Computed values

- ordered AlAs0.5Sb0.5 (space group R3m, no. 160), P incorporated on the Sb sublattice (P_{Sb}), 1/7 substitution: DFT-PBEsol unit cell dimension a 4.151 Å, cell length c 20.38 Å, ⟨d⟩ from the doped site to its 4 NNs 2.388 Å, volume change per atom -2.704 %
- (001) BeHg2Zn surface (space group P2_1, no. 4), 18.8 Å thick film: PW91 electronic DOS in a window of about ±0.2 eV centered on the Fermi energy 0.312 states/eV per atom
- HfZrGe2O8 (space group I-4), Ga substituting for Ge (site 1 of 2), 1 in 4: DFT-PBE unit cell dimension a 4.927 Å, cell length c 10.62 Å, ⟨d⟩ from the doped site to its 4 NNs 1.881 Å, volume change per atom 0.923 %
- La3Te2S (space group I4/mmm): PET-OMAD-S (machine-learned potential) elastic stiffness coefficient c44 9.66 GPa, maximum phonon frequency at Γ (simulation cell) 273.9 cm^-1, Poisson's ratio (Voigt–Reuss–Hill average) 0.382, isotropic aggregate V_P 3.557 km s⁻¹, polycrystalline shear wave velocity 1.552 km s⁻¹, Debye temperature derived from elastic moduli 167.9 K
- (010) Ti2N2O surface (space group Cmc2_1, no. 36), 6.0 Å thick film: DFT (LDA) E_vac − E_VBM 5.1 eV
- (001) Ti2WGe6 surface (space group C222, no. 21), 20.1 Å thick film: DFT (LDA) work function φ 4.2 eV
- ZrSnS4 (space group P2/m, no. 10), 2D form, layer count 1: PBE+D3(BJ) mean distance to the closest neighbouring atom 2.560 Å, distance between the outermost atomic planes 2.954 Å, unit cell dimension a 3.646 Å, b 6.396 Å
- (100) lead bromide surface (space group P4_2/mnm, no. 136), 14.1 Å thick film: HSE06@PBE (remark: doubtful: the step to a band edge, which was taken from another method's bands, may not hold here) computed VBM–CBM gap 3.5 eV [measured: bulk PbBr2 (Pnma): band gap 4.1 eV (8 K, two-photon excitation spectroscopy)]
- (11-20) vanadium monoselenide surface (space group P6_3/mmc, no. 194), 7.3 Å thick film: DFT-PBEsol (remark: not the ground state) computed VBM–CBM gap 0.0 eV
- YNaOS (space group P3m1): HSE06@PBE computed VBM–CBM gap 4.7 eV
- ordered Hf2Al0.75Ga0.25 (space group P422, no. 89): SevenNet-l3i5 (machine-learned potential) ΔH_f -0.3 eV per atom
- Rb2HfI3Cl3 (space group Fmm2, no. 42): SevenNet-0 (machine-learned potential) (remark: doubtful: the cell and its end members may not have kept one structure) enthalpy of mixing ΔH_mix from the Fm-3m end members Rb2HfCl6 and Rb2HfI6 -1.969 meV/atom